DFT results

[DFT-LDA] Sb2S3 (R-3m): wavenumber of the lowest-lying optical phonon at the Brillouin zone centre (negative if imaginary) = 60.92 cm-1
[PET-OMAD-S (machine-learned potential)] NiSi2 (Fm-3m), -1.6% uniaxial strain along [001]: volume per atom = 13.0 A^3/atom [experiment: unstrained NiSi2 (Fm-3m): volume 13.17 Å³/atom (diffraction)]
[SevenNet-0 (machine-learned potential)] YNbO4 (P-4m2): formation energy from the elements = -2.90 eV atom⁻¹
[TPSS] Pd2LaGe2 (I4/mmm): near-Fermi-level density of states (DOS, window half-width ≈ 0.2 eV) = 0.558 states/eV per atom
[DFT (PBEsol)] ZrHfN2 (P-6m2), ordering with P-6m2 symmetry, 25% of pairs unlike: near-Fermi-level density of states (DOS, window half-width ≈ 0.4 eV) = 0.256 states/eV per atom
[DFT-LDA] Nb4S3Se4Te (P3m1): near-Fermi-level density of states (DOS, window half-width ≈ 0.4 eV) = 0.775 states/eV per atom
[PBE+D3(BJ)] Sn3ZrSe6Te2 (Pm): volume per atom = 26.9 A^3/atom
[PET-OMAD-S (machine-learned potential)] L12 SnPt3, (110) plane strained biaxially by -1.5% (remark: without LO-TO splitting): maximum zone-center phonon frequency (no LO-TO splitting) = 180 cm-1